SevenNet-l3i5 (machine-learned potential) run on orthorhombic Sn8S2Se3Te3 (Pmm2) (remark: without LO-TO splitting) finished: highest-frequency Γ mode without LO–TO splitting = 216 1/cm
MACE-MPA-0 (machine-learned potential) run on CaMn2O4 (C2/c) finished: volume = 12.3 Å³/atom [experiment: CaMn2O4 (Pbcm): volume 10.64 Å³/atom (2 K, diffraction)]
DFT-PBEsol run on HfVCN (R3m) finished: density of states within about 0.2 eV of the Fermi energy = 0.439 states/eV per atom, average v_F = 4.099 10⁵ m/s
DFT-r2SCAN run on tetragonal AgZr2 (I4/mmm), at 1.5 GPa finished: density of states within about 0.2 eV of the Fermi energy = 0.556 states/eV per atom, average v_F = 4.611 10⁵ m/s
DFT (LDA) run on tetragonal NiPtLaSi2 (I4mm) finished: computed energy gap = 0.00 eV
PBEsol+D3(BJ) run on monoclinic ZnSnMg4O6 (P2/m) finished: electron effective mass = 0.55 mₑ
DFT-HSE06 run on cubic SnTiMg4O8 (F-43m), +1.5% shear strain between [110] and [001] finished: computed smallest direct gap = 4.730 eV
DFT-PBE run on monoclinic SnGe2N4 (Pm), -1.5% uniaxial strain along [100] finished: energy relative to the unstrained structure = 1.350 meV atom⁻¹, uniaxial stress (+ tensile, − compressive) = -1.925 GPa